[PET-OMat-S (machine-learned potential)] trigonal Ga2AlBP4 [P3m1] (remark: without LO-TO splitting): ω_max(Γ) = 676 1/cm
[LDA] rhombohedral CsBrF6 [R-3m], +2.25% biaxial strain in the (11-20) plane, other dimensions held (remark: without LO-TO splitting): ω_max(Γ) = 548 1/cm [experiment: unstrained CsBrF6 (R-3): highest zone-centre phonon = 562 cm⁻¹ (powder, Raman)]
[PBEsol] monoclinic Ba3Zn2As4 [C2/m], on the lattice of Ba3Zn2P4 (remark: without LO-TO splitting): ω_max(Γ) = 265 1/cm
[r2SCAN+rVV10] rhombohedral Ge2SeTe [R3m], +3% uniaxial strain along [1-100], other dimensions held (remark: without LO-TO splitting): ω_max(Γ) = 211 1/cm
[PET-OMAD-S (machine-learned potential)] tetragonal BaAu2In2 [I4/mmm] (remark: without LO-TO splitting): ω_max(Γ) = 138 1/cm
[PBEsol] monoclinic La4NAsSb2 [P2/m] (remark: without LO-TO splitting): ω_max(Γ) = 223 1/cm
[SevenNet-0 (machine-learned potential)] tetragonal Ir2RhPt [I-4m2] (remark: without LO-TO splitting): ω_max(Γ) = 145 1/cm
[WC] cubic MgZn3Se4 [P-43m] (remark: without LO-TO splitting): ω_max(Γ) = 301 1/cm
[PBEsol] cubic NbFe2In [Fm-3m], +2% biaxial strain in the (110) plane, other dimensions held (remark: without LO-TO splitting): ω_max(Γ) = 242 1/cm
[r2SCAN+D3(BJ)] tetragonal Ag4SSe [P4mm] (remark: without LO-TO splitting): ω_max(Γ) = 278 1/cm
[PET-MAD-S 1.6 (machine-learned potential)] cubic BaHfIrAl [F-43m] (remark: without LO-TO splitting): ω_max(Γ) = 236 1/cm
[r2SCAN] cubic KTl2AlF6 [Fm-3m] (remark: without LO-TO splitting): ω_max(Γ) = 579 1/cm